Simulation summary

formula & space group & measured & theory & result \\
\hline
SrIn$_2$SnO$_6$ & #148 & - & MACE-MPA-0 (machine-learned potential) & C$_{44}$ 26.64 GPa; Poisson's ratio from the Hill-averaged bulk and shear moduli 0.285; isotropic aggregate V$_P$ 5.127 km/s; aggregate shear-wave velocity V$_S$ 2.810 km/s; Debye temperature from elastic constants 369.2 K \\
Li$_2$Mg$_2$BiAs & #115 & - & PET-OMAD-S (machine-learned potential) & C$_{44}$ 29.35 GPa; Poisson's ratio from the Hill-averaged bulk and shear moduli 0.211 \\
SrPt$_2$CuSi$_2$ & #164 & - & MACE-MPA-0 (machine-learned potential) & C$_{44}$ 24.26 GPa; Poisson's ratio from the Hill-averaged bulk and shear moduli 0.391; isotropic aggregate V$_P$ 3.824 km/s; aggregate shear-wave velocity V$_S$ 1.617 km/s; Debye temperature from elastic constants 205.8 K \\
lead telluride & #194 & PbTe (Fm-3m): Poisson's ratio = 0.256 (isotropic average of measured elastic constants); PbTe (NaCl type, Fm-3m): longitudinal speed of sound = 2900 m/s, transverse speed of sound = 1600 m/s; PbTe (phase not stated): Debye temperature = 136 K (100 K) & DFT (r2SCAN) & C$_{44}$ 35.55 GPa; Poisson's ratio from the Hill-averaged bulk and shear moduli 0.277; isotropic aggregate V$_P$ 2.989 km/s; aggregate shear-wave velocity V$_S$ 1.661 km/s; Debye temperature from elastic constants 167.7 K \\
TiVWMn & #216 & - & DFT (PBEsol) & C$_{44}$ 56.78 GPa; Poisson's ratio from the Hill-averaged bulk and shear moduli 0.355; isotropic aggregate V$_P$ 5.604 km/s; aggregate shear-wave velocity V$_S$ 2.653 km/s; Debye temperature from elastic constants 373.6 K \\
Sc5Co4Cu & P4/mmm & - & SevenNet-l3i5 (machine-learned potential) & C$_{44}$ 23.84 GPa; Poisson's ratio from the Hill-averaged bulk and shear moduli 0.382; isotropic aggregate V$_P$ 5.253 km/s; aggregate shear-wave velocity V$_S$ 2.294 km/s; Debye temperature from elastic constants 308.2 K \\
LaAg$_5$F$_8$ & #119 & - & PET-MAD-S 1.6 (machine-learned potential) & C$_{44}$ 3.42 GPa; Poisson's ratio from the Hill-averaged bulk and shear moduli 0.447 \\
Y$_5$Sc$_3$As$_2$P$_6$ & #166 & - & DFT (PBEsol) & C$_{44}$ 76.87 GPa; Y$_5$Sc$_3$As$_8$–Y$_5$Sc$_3$P$_8$ mixing energy (R-3m endmembers as reference) 2.978 meV atom⁻¹; Poisson's ratio from the Hill-averaged bulk and shear moduli 0.236; isotropic aggregate V$_P$ 6.178 km/s; aggregate shear-wave velocity V$_S$ 3.633 km/s; Debye temperature from elastic constants 434.7 K \\
MgCu$_2$I$_4$ & #121 & - & PET-MAD-S 1.6 (machine-learned potential) & C$_{44}$ 14.18 GPa; Poisson's ratio from the Hill-averaged bulk and shear moduli 0.296; isotropic aggregate V$_P$ 2.737 km/s; aggregate shear-wave velocity V$_S$ 1.474 km/s; Debye temperature from elastic constants 153.8 K \\
BeZnSiGeAs$_4$ & #82 & - & PET-MAD-S 1.6 (machine-learned potential) & C$_{44}$ 62.33 GPa; highest Gamma-point phonon wavenumber of the calculated cell 508.4 cm-1; BeZnGe$_2$As$_4$–BeZnSi$_2$As$_4$ mixing energy (I-4 endmembers as reference) 1.732 meV atom⁻¹; Poisson's ratio from the Hill-averaged bulk and shear moduli 0.221; isotropic aggregate V$_P$ 5.334 km/s; aggregate shear-wave velocity V$_S$ 3.191 km/s \\
Sc$_3$SiN & #127 & - & PET-OMAD-S (machine-learned potential) & C$_{44}$ 61.45 GPa; Poisson's ratio from the Hill-averaged bulk and shear moduli 0.255; isotropic aggregate V$_P$ 7.544 km/s; aggregate shear-wave velocity V$_S$ 4.326 km/s; Debye temperature from elastic constants 570.0 K \\
Sc$_3$ZnAl$_3$Ge$_2$ & #189 & - & MACE-MPA-0 (machine-learned potential) & C$_{44}$ 69.23 GPa; Poisson's ratio from the Hill-averaged bulk and shear moduli 0.260; isotropic aggregate V$_P$ 5.986 km/s; aggregate shear-wave velocity V$_S$ 3.407 km/s; Debye temperature from elastic constants 432.6 K \\
GaB$_4$As$_4$Sb & #82 & - & PET-OMAD-S (machine-learned potential) & C$_{44}$ 96.65 GPa; highest Gamma-point phonon wavenumber of the calculated cell 645.5 cm-1; Poisson's ratio from the Hill-averaged bulk and shear moduli 0.207; empirically predicted hardness H$_V$ 12.19 GPa; isotropic aggregate V$_P$ 6.261 km/s; aggregate shear-wave velocity V$_S$ 3.807 km/s \\
FrK2H3 & P-3m1 & - & PET-MAD-S 1.6+D3(BJ) (machine-learned potential) & C$_{44}$ 12.11 GPa; Poisson's ratio from the Hill-averaged bulk and shear moduli 0.224; isotropic aggregate V$_P$ 3.018 km/s; aggregate shear-wave velocity V$_S$ 1.800 km/s; Debye temperature from elastic constants 199.9 K \\
V$_2$W$_5$C$_2$N$_5$ & #156 & - & PET-MAD-S 1.6 (machine-learned potential) & C$_{44}$ 150.2 GPa; Poisson's ratio from the Hill-averaged bulk and shear moduli 0.263 \\
InGeS$_3$ & #162 & - & SevenNet-l3i5+D3(BJ) (machine-learned potential) & C$_{44}$ 8.12 GPa; Poisson's ratio from the Hill-averaged bulk and shear moduli 0.293 \\